First-principles data

MACE-MPA-0 (machine-learned potential) run on ScTiPt2 (space group Amm2) finished: Hill-averaged shear modulus GH = 37.57 GPa, VRH Young's modulus = 103.9 GPa, Poisson's ratio (Hill) = 0.383, longitudinal wave velocity of the polycrystalline aggregate = 4.122 km/s, vt (polycrystal) = 1.798 km/s, Debye temperature derived from elastic moduli = 233.9 K
MACE-MPA-0 (machine-learned potential) run on HfO₉Pb₃Ti₂ (space group Pm, no. 6) finished: Hill-averaged shear modulus GH = 28.57 GPa, VRH Young's modulus = 73.79 GPa, Poisson's ratio (Hill) = 0.291, longitudinal wave velocity of the polycrystalline aggregate = 3.482 km/s, vt (polycrystal) = 1.889 km/s, Debye temperature derived from elastic moduli = 258.1 K
PET-MAD-S 1.6 (machine-learned potential) run on In₅N₇Y₂ (space group R3̄m, no. 166) finished: Hill-averaged shear modulus GH = 96.72 GPa, VRH Young's modulus = 244.2 GPa, elastic constant C11 = 325.8 GPa, elastic constant C12 = 107.3 GPa, elastic constant C13 = 86.52 GPa, elastic constant C33 = 329.1 GPa
PET-OMat-S (machine-learned potential) run on RhPt2Ni (space group P3m1) finished: Hill-averaged shear modulus GH = 52.97 GPa, VRH Young's modulus = 147.2 GPa, elastic constant C11 = 353.5 GPa, elastic constant C12 = 167.6 GPa, elastic constant C13 = 158.8 GPa, elastic constant C33 = 320.7 GPa
PET-OMAD-S (machine-learned potential) run on AsLi₂O₆Ta (space group P4/m, no. 83) finished: Hill-averaged shear modulus GH = 112.7 GPa, VRH Young's modulus = 276.6 GPa, elastic constant C11 = 279.5 GPa, elastic constant C12 = 134.8 GPa, elastic constant C13 = 61.59 GPa, elastic constant C33 = 460.5 GPa
SevenNet-l3i5 (machine-learned potential) run on NbSi5C5Sn (space group Pm) finished: Hill-averaged shear modulus GH = 53.25 GPa, VRH Young's modulus = 137.9 GPa
PET-OMAD-S (machine-learned potential) run on KLi3H8N4 (space group I-4) finished: Hill-averaged shear modulus GH = 6.44 GPa, VRH Young's modulus = 17.25 GPa, elastic constant C11 = 34.49 GPa, elastic constant C12 = 9.04 GPa, elastic constant C13 = 7.04 GPa, elastic constant C33 = 46.31 GPa
GFN1-xTB (tight binding) run on AsIn₃P₂ (space group I4̄m2, no. 119) finished: Hill-averaged shear modulus GH = 20.87 GPa, VRH Young's modulus = 56.32 GPa, elastic constant C11 = 95.57 GPa, elastic constant C12 = 38.89 GPa, elastic constant C13 = 52.61 GPa, elastic constant C33 = 81.65 GPa
DFT-PBEsol run on vacancy-ordered double perovskite rubidium hexachlorozirconate (space group Fm3̄m, no. 225) finished: Hill-averaged shear modulus GH = 6.80 GPa, VRH Young's modulus = 17.35 GPa, elastic constant C11 = 19.74 GPa, elastic constant C12 = 9.48 GPa, elastic constant C44 = 8.20 GPa
PET-MAD-S 1.6 (machine-learned potential) run on Si₄TaTi₃ (space group Pmmm, no. 47) finished: Hill-averaged shear modulus GH = 62.26 GPa, VRH Young's modulus = 162.6 GPa, Poisson's ratio (Hill) = 0.306, longitudinal wave velocity of the polycrystalline aggregate = 6.016 km/s, vt (polycrystal) = 3.183 km/s, Debye temperature derived from elastic moduli = 431.9 K
EAM (force field) run on CoFe₃Ni₃ (space group Cm, no. 8) finished: Hill-averaged shear modulus GH = 51.93 GPa, VRH Young's modulus = 139.3 GPa, Poisson's ratio (Hill) = 0.341, longitudinal wave velocity of the polycrystalline aggregate = 5.036 km/s, vt (polycrystal) = 2.471 km/s, Debye temperature derived from elastic moduli = 369.0 K
DFT-PBE run on LaSb2As3 (space group P-6m2) finished: Hill-averaged shear modulus GH = 29.65 GPa, VRH Young's modulus = 76.29 GPa, elastic constant C11 = 84.94 GPa, elastic constant C12 = 41.04 GPa, elastic constant C13 = 45.17 GPa, elastic constant C33 = 108.1 GPa
MACE-MPA-0 (machine-learned potential) run on rock-salt YSb (space group Fm-3m) finished: Hill-averaged shear modulus GH = 35.41 GPa, VRH Young's modulus = 88.38 GPa, elastic constant C11 = 138.9 GPa, elastic constant C12 = 18.10 GPa, elastic constant C44 = 24.39 GPa
MACE-MPA-0 (machine-learned potential) run on wurtzite boron nitride finished: Hill-averaged shear modulus GH = 316.1 GPa, VRH Young's modulus = 751.1 GPa, elastic constant C11 = 864.2 GPa, elastic constant C12 = 194.5 GPa, elastic constant C13 = 126.2 GPa, elastic constant C33 = 990.0 GPa; vs experimental value: BN (phase not stated): Young's modulus = 83 GPa (ceramic, hot pressed, about 5% porosity); BN (zincblende, F-43m): shear modulus = 399 GPa (single crystal, Brillouin scattering)
MACE-MPA-0 (machine-learned potential) run on GeTi5C5Sn (space group Cm) finished: Hill-averaged shear modulus GH = 85.42 GPa, VRH Young's modulus = 220.9 GPa, Poisson's ratio (Hill) = 0.293, longitudinal wave velocity of the polycrystalline aggregate = 7.126 km/s, vt (polycrystal) = 3.857 km/s, Debye temperature derived from elastic moduli = 562.5 K
PET-OMAD-S (machine-learned potential) run on CN₃RuTaV₂ (space group P3m1, no. 156) finished: Hill-averaged shear modulus GH = 181.9 GPa, VRH Young's modulus = 456.1 GPa, elastic constant C11 = 496.1 GPa, elastic constant C12 = 176.8 GPa, elastic constant C13 = 187.5 GPa, elastic constant C33 = 720.3 GPa
SevenNet-0+D3(BJ) (machine-learned potential) run on BrIN₂Ti₂ (space group Pmm2, no. 25) finished: Hill-averaged shear modulus GH = 24.89 GPa, VRH Young's modulus = 62.22 GPa, Poisson's ratio (Hill) = 0.250
SevenNet-l3i5 (machine-learned potential) run on CGa₂O (space group P6̄m2, no. 187) finished: Hill-averaged shear modulus GH = 60.89 GPa, VRH Young's modulus = 162.8 GPa, elastic constant C11 = 245.1 GPa, elastic constant C12 = 151.0 GPa, elastic constant C13 = 119.8 GPa, elastic constant C33 = 226.9 GPa
SevenNet-0 (machine-learned potential) run on Fe₈MoW₃ (space group P3m1, no. 156) finished: Hill-averaged shear modulus GH = 85.45 GPa, VRH Young's modulus = 232.9 GPa, elastic constant C11 = 423.4 GPa, elastic constant C12 = 231.3 GPa, elastic constant C13 = 209.4 GPa, elastic constant C33 = 400.3 GPa
EAM (force field) run on fcc palladium finished: Hill-averaged shear modulus GH = 49.38 GPa, VRH Young's modulus = 136.6 GPa, elastic constant C11 = 232.8 GPa, elastic constant C12 = 175.7 GPa, elastic constant C44 = 71.29 GPa; vs experimental value: shear modulus = 43 GPa (polycrystal, 298 K, coarse-grained, ultrasonic), Young's modulus = 124 GPa (298 K), C11 = 221 GPa (fcc, single crystal), C12 = 176 GPa (fcc, 298 K), C44 = 71.73 GPa (cubic, single crystal, 300 K)
SevenNet-0 (machine-learned potential) run on pyrochlore Lu2Hf2O7 (space group Fd-3m) finished: Hill-averaged shear modulus GH = 94.43 GPa, VRH Young's modulus = 241.2 GPa, elastic constant C11 = 333.2 GPa, elastic constant C12 = 104.2 GPa, elastic constant C44 = 83.00 GPa, Poisson's ratio (Hill) = 0.277
DFT (LDA) run on SiC (silicon carbide) (space group P6̄m2, no. 187) finished: Hill-averaged shear modulus GH = 170.0 GPa, VRH Young's modulus = 400.4 GPa, elastic constant C11 = 499.7 GPa, elastic constant C12 = 89.02 GPa, elastic constant C13 = 31.67 GPa; vs experimental value: SiC (phase not stated): shear modulus = 181 GPa (ceramic, 99.99% purity); SiC (α, P63mc): Young's modulus = 410 GPa (ceramic of density 3.10 g/cm3)
SevenNet-l3i5 (machine-learned potential) run on Ba₂O₆RuZr (space group P4/mmm, no. 123) finished: Hill-averaged shear modulus GH = 83.56 GPa, VRH Young's modulus = 212.1 GPa, Poisson's ratio (Hill) = 0.269, longitudinal wave velocity of the polycrystalline aggregate = 6.377 km/s, vt (polycrystal) = 3.584 km/s, Debye temperature derived from elastic moduli = 488.4 K
MACE-MPA-0 (machine-learned potential) run on NbRu₂Ta (space group P4/mmm, no. 123) finished: Hill-averaged shear modulus GH = 65.39 GPa, VRH Young's modulus = 177.1 GPa, elastic constant C11 = 324.2 GPa, elastic constant C12 = 121.6 GPa, elastic constant C13 = 142.9 GPa, elastic constant C33 = 360.6 GPa
MACE-MPA-0 (machine-learned potential) run on BaEu₃O₄ (space group Pm3̄m, no. 221) finished: Hill-averaged shear modulus GH = 51.58 GPa, VRH Young's modulus = 126.6 GPa, elastic constant C11 = 147.7 GPa, elastic constant C12 = 41.96 GPa, elastic constant C44 = 50.74 GPa, Poisson's ratio (Hill) = 0.227
r2SCAN+rVV10 run on Cu₃TaSe₄ (copper tantalum selenide) (space group P4̄3m, no. 215) finished: Hill-averaged shear modulus GH = 25.91 GPa, VRH Young's modulus = 64.31 GPa, elastic constant C11 = 86.34 GPa, elastic constant C12 = 18.89 GPa, elastic constant C44 = 21.70 GPa
PET-OMAD-S (machine-learned potential) run on Ta6PbSn (space group Pm-3) finished: Hill-averaged shear modulus GH = 52.68 GPa, VRH Young's modulus = 143.8 GPa, elastic constant C11 = 312.6 GPa, elastic constant C12 = 108.6 GPa, elastic constant C44 = 32.73 GPa
PET-OMAD-S (machine-learned potential) run on Al₃As₂Sb (space group I4̄m2, no. 119) finished: Hill-averaged shear modulus GH = 32.38 GPa, VRH Young's modulus = 82.42 GPa, elastic constant C11 = 109.1 GPa, elastic constant C12 = 26.34 GPa, elastic constant C13 = 46.33 GPa, elastic constant C33 = 87.72 GPa
MACE-MPA-0 (machine-learned potential) run on C₂N₄OY₂ (space group C2/c, no. 15) finished: Hill-averaged shear modulus GH = 45.21 GPa, VRH Young's modulus = 121.9 GPa, Poisson's ratio (Hill) = 0.348, longitudinal wave velocity of the polycrystalline aggregate = 6.963 km/s, vt (polycrystal) = 3.358 km/s, Debye temperature derived from elastic moduli = 482.9 K
PET-OMat-S (machine-learned potential) run on CFeGaMn₂ (space group P4/mmm, no. 123) finished: Hill-averaged shear modulus GH = 80.78 GPa, VRH Young's modulus = 203.2 GPa, elastic constant C11 = 295.0 GPa, elastic constant C12 = 58.10 GPa, elastic constant C13 = 60.21 GPa, elastic constant C33 = 313.5 GPa
PET-OMAD-S (machine-learned potential) run on Al (space group Fm-3m) finished: Hill-averaged shear modulus GH = 37.24 GPa, VRH Young's modulus = 96.97 GPa, elastic constant C11 = 122.0 GPa, elastic constant C12 = 61.32 GPa, elastic constant C44 = 42.70 GPa, Poisson's ratio (Hill) = 0.302; vs experimental value: shear modulus = 25.5 GPa (293 K, 99.99% purity), Young's modulus = 70 GPa (fcc), C11 = 107.3 GPa (fcc, single crystal, 298 K), C12 = 60.8 GPa (fcc, single crystal), C44 = 28.4 GPa (cubic, single crystal), Poisson's ratio = 0.34
DFT-PBEsol run on In₃P₂Sb (space group P3m1, no. 156) finished: Hill-averaged shear modulus GH = 25.71 GPa, VRH Young's modulus = 66.84 GPa, elastic constant C11 = 91.94 GPa, elastic constant C12 = 40.32 GPa, elastic constant C13 = 31.30 GPa, elastic constant C33 = 111.2 GPa